Simulation summary

With HISS, we obtain for the (001) surface of CuPtSb [Cmce] (12.9-Å-thick slab) a theoretical band gap of 0.00 eV.
Calculations on ordered TaSe0.75S1.25 [Cm] with DFT (r2SCAN) (remark: doubtful: it includes the strain energy of another functional's geometry) yield an enthalpy of mixing ΔH_mix from the R-3m end members TaSe2 and TaS2 of -0.014 meV per atom.
With DFT (r2SCAN), we obtain for the (100) surface of Ca2Au2Al [C2/c] (14.8 Å film) a surface energy σ of 0.67 J m⁻².
With SevenNet-l3i5 (machine-learned potential), we obtain for the (10-10) surface of Ta2Ni3Ge [P63/mmc] (8.4-Å-thick slab) a surface energy σ of 2.04 J m⁻².
Calculations on the (101) surface of NbAu2Zn3 [P4/mmm] (11.1-Å-thick slab) with DFT (PBEsol) yield a DOS within ~0.2 eV of EF of 0.542 states/eV per atom.
Calculations on Zn_{Al} in In5AlAs6 [C2] (1-in-4 replacement) with DFT (r2SCAN) yield a cell parameter a of 6.036 Å, a b-axis length of 18.07 Å, a cell parameter along the c axis of 6.028 Å, an average of the 4 shortest interatomic distances from the doping site of 2.474 Å and a relative change in volume per atom of -0.095 %.
With DFT (PBEsol), we obtain for Zn substituting for Ga (12-fold site) in CaPtGa5 [P4/mmm] (1 in 20) a substitution energy of 0.23 eV.
With rev-vdW-DF2, we obtain for a (110) film of yttrium disilicide (roughly 8 Å in thickness, outermost Y sites occupied by La) a work function φ of 3.60 eV.
Calculations on a sheet of CuAsF5 [C2/c] (layer count 2) with SevenNet-0+D3(BJ) (machine-learned potential) (remark: not the ground state) yield a cleaving energy of 0.36 J m⁻².
With PET-MAD-S 1.6 (machine-learned potential), we obtain for Pd_{Ta} in MAX-phase Ta2GaC (1-in-16 replacement) a substitution energy of 1.96 eV.
With PET-MAD-S 1.6 (machine-learned potential), we obtain for Hf4W2Al5Sn [P2/m] (far configuration) a pair association energy (negative favors association) of 0.063 eV.
With hybrid DFT (HSE06), we obtain for FePd2Cu [I4/mmm] (remark: doubtful: the cells may be in different spin or electronic states, so their differences needn't come from the stated change) a magnetic moment per atom of 1.03 Bohr magnetons per atom.
With BEEF-vdW, we obtain for HfZr3Ni2Ge2Si2 [Cm] (remark: doubtful: it includes the strain energy of another functional's geometry) an enthalpy of mixing ΔH_mix from the C2/m end members Hf2NiGeSi and Zr2NiGeSi of 4.750 meV per atom.
With DFT (LDA), we obtain for ordered PbSi1.5Ge2.5 [Imm2] a DOS within ~0.4 eV of EF of 0.128 states/eV per atom.
With EAM (force field), we obtain for Pd6Al [R-3] an incompressibility of 165 GPa.
Calculations on Co4NiPtAl6 [C2/m] with DFT (r2SCAN) yield a DOS within ~0.4 eV of EF of 0.321 states/eV per atom, a spin polarisation of the electronic states near the Fermi level of 34.23 %, a shear modulus (VRH average) of 104.8 GPa, a VRH Young's modulus of 263.6 GPa, a largest on-site spin moment of 0.847 μB and an enthalpy of mixing ΔH_mix from the Cmmm end members Co2PtAl3 and Co2NiAl3 of -19.78 meV per atom.
With rVV10, we obtain for a sheet of SnTiNb2S8 [Cm] (1 layer) a cleaving energy of 0.44 J m⁻².
With DFT (PBEsol), we obtain for SrYAu2Zn2 [P-3m1] a formation energy from the elements of -0.62 eV per atom.
With hybrid DFT (HSE06), we obtain for Cd substituting for Sn in Sr2SnO4 [P42/ncm] (1 in 4) (remark: doubtful: the moment doesn't fit the electron count, so bands are partly filled on this k-mesh) a theoretical width of the largest electronic gap close to EF of 2.648 eV, a theoretical E_LUMO − E_HOMO of 0.000 eV, a total spin magnetic moment of the cell of 1.497 μB and a largest on-site spin moment of 0.294 μB. Experimentally, undoped Sr2SnO4 (Cmce) has an optical gap of 4.6 eV (roughly, at an unstated temperature, by optical absorption).
With DFT (PBEsol), we obtain for the (110) surface of TiGeO4 [C2/m] (10.5 Å film) an EA of 4.84 eV.
With SevenNet-0 (machine-learned potential), we obtain for the (110) surface of Mg4Sn3 [Immm] (7.9 Å film) a surface energy σ of 0.33 J m⁻².
With vdW-DF-cx, we obtain for Rb substituting for Ba in BaCd2 [Imma] (1 in 8) a DOS within ~0.4 eV of EF of 0.728 states/eV per atom.
Calculations on Cu_{i} (q = 0) in Cd3HgZn2Te6 [P3m1] (supercell size: 36 atoms, reference: pure elements) with PET-OMat-S (machine-learned potential) yield an E_form of 1.21 eV.
Calculations on the (100) surface of FrTl2Cl3 [I4/mmm] (7.0-Å-thick slab) with DFT (r2SCAN) yield a surface energy σ of 0.20 J m⁻².
With DFT (r2SCAN), we obtain for the (11-20) surface of KNCO [R3m] (10.4-Å-thick slab) an EA of 0.93 eV.
With r²SCAN+SOC, we obtain for HfTi5In6 [Immm] an average volume per atom of 19.3 Å^3/atom.
With DFT (PBEsol), we obtain for the (110) surface of Ti2CoPd [P4/mmm] (7.9-Å-thick slab) a surface energy σ of 2.06 J m⁻².
Calculations on CsKMgPb [P21/m] with SCAN+rVV10 (remark: doubtful: it includes the strain energy of another functional's geometry) yield a formation energy from the elements of -0.26 eV per atom.
Calculations on Ti_{In} in Nb3In [Pm-3n] (1-in-8 replacement) with DFT (r2SCAN) yield a cell parameter a of 5.297 Å, an average of the 12 shortest interatomic distances from the doping site of 2.919 Å and a relative change in volume per atom of -0.540 %.
With PBEsol+D3(BJ), we obtain for Ag substituting for Hg (next to 4 S) in HgZn3S3Se [P3m1] (12.5% Ag) (remark: doubtful) a total spin magnetic moment of the cell of 0.465 μB and a largest on-site spin moment of 0.065 μB.
With r²SCAN+rVV10, we obtain for Cr_{Bi} in rhombohedral bismuth iron oxide (1-in-8 replacement) a total spin magnetic moment of the cell of 3 μB and a largest on-site spin moment of 3.873 μB.
With HSEsol, we obtain for a (11-20) film of MoRuGe (with a thickness of about 8 Å, orientation given in the ordered crystal's own axes) a work function φ of 4.67 eV.